First-principles data

formula, space group, system, method, remark, result, observed
Ti₂MnPt₂CoAl₂, "C222, orthorhombic", "ordered, space group C222", PET-OMat-S (machine-learned potential), -, bulk elastic modulus 177 GPa, -
YZnAl, "P6₃/mmc, hexagonal", using the YZnSn cell parameters, GGA-PBEsol, -, calculated band gap Eg 0.0 eV, -
Rb₃VSeTe₃, "R3m, rhombohedral", -, HSE06 hybrid DFT, -, enthalpy of formation -0.9 eV/atom, -
ZnO, P3m1, -, DFT-LDA, -, calculated minimum direct energy gap 0.890 eV, ZnO (P63mc): band gap 3.4 eV
HfW₃C₂N₂, "R3̄m, rhombohedral", -, HSE06 hybrid DFT, -, calculated band gap Eg 0.0 eV, -
TaVSi₂, "R3̄m, rhombohedral", -, GGA-PBEsol, -, V/N 15 Å³ per atom, -
Nb₂GeSTe, "P3m1, trigonal", -, rev-vdW-DF2, -, V/N 22 Å³ per atom, -
Cd₃Hg₃Se₅Te, "C2/m, monoclinic", -, MACE-MPA-0 (machine-learned potential), without LO-TO splitting, maximum zone-center phonon frequency (no LO-TO splitting) 137 1/cm, -